Computed values

- In3Ga3N4Sb2 in P3m1: PET-MAD-S 1.6 (machine-learned potential) ΔHf -0.07 eV atom⁻¹
- CuTaAl6 in P4/mmm, no. 123: vdW-DF-cx (remark: doubtful: it includes the strain energy of another functional's geometry) ΔHf -0.10 eV atom⁻¹
- BaAgO2 in P4/mmm: r2SCAN meta-GGA ΔHf -1.62 eV atom⁻¹
- V4IrAu in P4/mmm, no. 123: HSE06 hybrid DFT ΔHf -0.17 eV atom⁻¹
- CaRhSn5 in P4/mmm, no. 123: OFR2 ΔHf -0.34 eV atom⁻¹
- HgZn4Te5 in I-4, no. 82: r2SCAN meta-GGA ΔHf -0.49 eV atom⁻¹
- L12 zirconium trialuminide: PET-OMAD-S (machine-learned potential) ΔHf -0.47 eV atom⁻¹; vs experimental value: ZrAl3 (I4/mmm): formation enthalpy -196 kJ/mol (Knudsen effusion)
- Na2SnGeTe4 in Fmm2, no. 42: SCAN+rVV10 (remark: doubtful: it includes the strain energy of another functional's geometry) ΔHf -0.39 eV atom⁻¹
- Pb2IrBiO6 in R-3, no. 148: SevenNet-l3i5 (machine-learned potential) ΔHf -0.96 eV atom⁻¹
- ZnReO3 in R-3, no. 148: DFT (PBEsol) ΔHf -1.38 eV atom⁻¹
- AgHg2InS4 in Cm, no. 8: DFT (PBEsol) ΔHf -0.30 eV atom⁻¹
- YScO4 in Cm: MACE-MPA-0 (machine-learned potential) ΔHf -3.04 eV atom⁻¹
- In2Ga2BNP4 in Cm: HSE06 hybrid DFT ΔHf -0.17 eV atom⁻¹
- CsVI6 in C2/m, no. 12: r2SCAN meta-GGA (remark: doubtful: it relaxed to a cell whose proportions differ from the given one's by over 8%) ΔHf -0.89 eV atom⁻¹
- W3TiCN3 in P4mm, no. 99: r²SCAN+SOC (remark: doubtful: it includes the strain energy of another functional's geometry) ΔHf -0.41 eV atom⁻¹
- TiRuW2N4 in Amm2: DFT (PBEsol) ΔHf -0.62 eV atom⁻¹
- HgZn4Se2Te3 in R3m: TPSS (remark: doubtful: it includes the strain energy of another functional's geometry) ΔHf -0.39 eV atom⁻¹
- Cd3Hg3Se2Te2S2 in Cm: MS1 (remark: doubtful: it includes the strain energy of another functional's geometry) ΔHf -0.36 eV atom⁻¹
- MgNiCuZn in F-43m, no. 216: DFT-LDA ΔHf -0.16 eV atom⁻¹
- TaWV2C4 in P2/m, no. 10: DFT (PBEsol) ΔHf -0.39 eV atom⁻¹
- SrCa2Sb2 in P-3m1, no. 164: DFT (PBEsol) ΔHf -1.04 eV atom⁻¹
- In2GaAl2As5 in Imm2, no. 44: optB86b-vdW (remark: doubtful: it includes the strain energy of another functional's geometry) ΔHf -0.31 eV atom⁻¹
- SbBiTeSe2 in Cm, no. 8: PET-MAD-S 1.6+D3(BJ) (machine-learned potential) ΔHf -0.30 eV atom⁻¹
- SrAgGa3 in I4mm: rSCAN (remark: doubtful: it includes the strain energy of another functional's geometry) ΔHf -0.41 eV atom⁻¹
- VRuIr6 in P4/mmm, no. 123: HSE06 hybrid DFT ΔHf -0.27 eV atom⁻¹
- Na7SbO6 in R3: r²SCAN+D3(BJ)-ATM ΔHf -1.63 eV atom⁻¹
- Mo2NiSi2 in P4/mbm, no. 127: HSE06 hybrid DFT ΔHf -0.31 eV atom⁻¹
- Na2CdZnF6 in Fm-3m, no. 225: r2SCAN meta-GGA ΔHf -2.58 eV atom⁻¹
- Rb2ZrCl2I4 in C2/m, no. 12: r2SCAN meta-GGA ΔHf -1.79 eV atom⁻¹
- SrZrAu2 in P4/mmm, no. 123: DFT-LDA ΔHf -0.59 eV atom⁻¹
- Ni2Ag2SnSb in P4mm, no. 99: r²SCAN+rVV10 ΔHf 0.06 eV atom⁻¹
- ScZnCoGa in F-43m: SevenNet-0 (machine-learned potential) ΔHf -0.36 eV atom⁻¹